Experimentally, V3Si (Pm-3n) has a band gap of 0 eV (a metal, no gap). When A15 trivanadium silicide (Pm-3n) is calculated with GW (G₀W₀@PBE), the theoretical bandgap energy is 0.0 eV.
When hexagonal SnC (tin monocarbide) (P-6m2) is calculated with r2SCAN meta-GGA, the theoretical bandgap energy is 0.0 eV.
When Ta2Mo2S7Te (P3m1) is calculated with vdW-DF3-opt1, the theoretical bandgap energy is 0.0 eV.
We ran r2SCAN meta-GGA on monoclinic Y5O7 (C2/m) (+4.5% uniaxial deformation along [010], cell otherwise fixed) and found that its theoretical bandgap energy is 0.0 eV.
Experiment gives TiRh (phase not stated) a band gap of 0 eV (a metal, no gap). We ran GW (G₀W₀@PBE) on L10 TiRh and found that its theoretical bandgap energy is 0.0 eV.
We ran CAM-B3LYP on orthorhombic CaAlF5 (calcium pentafluoroaluminate) (Immm) (cell parameters taken from CaCoF5) and found that its theoretical bandgap energy is 12.1 eV.
We ran LDA (VWN) on tetragonal Fe6SnSi (P4/mmm) (FM ordering) and found that its theoretical bandgap energy is 0.0 eV.
When rhombohedral Ti3PtS8 (R-3m) (under 1.5 GPa pressure) is calculated with HSE12s, the theoretical bandgap energy is 0.8 eV.
When scheelite-type zirconium orthogermanate (-1.5% equibiaxial strain in (001)) is calculated with HSE06 hybrid DFT, the theoretical bandgap energy is 6.0 eV.
As measured, SnS0.75Se0.25 (alloy, orthorhombic, Pnma) has a smallest direct gap of 1.2 eV (film, UV-Vis transmission). When orthorhombic Sn4S3Se (Amm2) (under 1.5 GPa pressure) is calculated with evGW0@r²SCAN, the theoretical bandgap energy is 0.4 eV.
We ran HSE06 hybrid DFT on rhombohedral Al7P4Sb3 (R3) (-3% equibiaxial strain in (11-20)) and found that its theoretical bandgap energy is 1.4 eV.
In the lab, MoP2 (orthorhombic Cmc21) shows a band gap of 0 eV (metallic, no gap). When monoclinic MoP2 (molybdenum diphosphide) (C2/m) is calculated with r2SCAN meta-GGA, the theoretical bandgap energy is 0.0 eV.